First-principles data

Compound & Symmetry & System & Functional & Remark & Result & observed \\
\hline
Cd2Zn5S7 & R3m & - & Stillinger-Weber (force field) & without LO-TO splitting & highest Γ-point phonon frequency 460 cm^-1 & - \\
zinc-blende AlAs & F-43m & -0.75% biaxial strain in the (001) plane & PET-OMat-S (machine-learned potential) & - & volume per atom 23.4 Å3/atom & unstrained AlAs (F-43m): volume 22.67 Å³/atom (diffraction) \\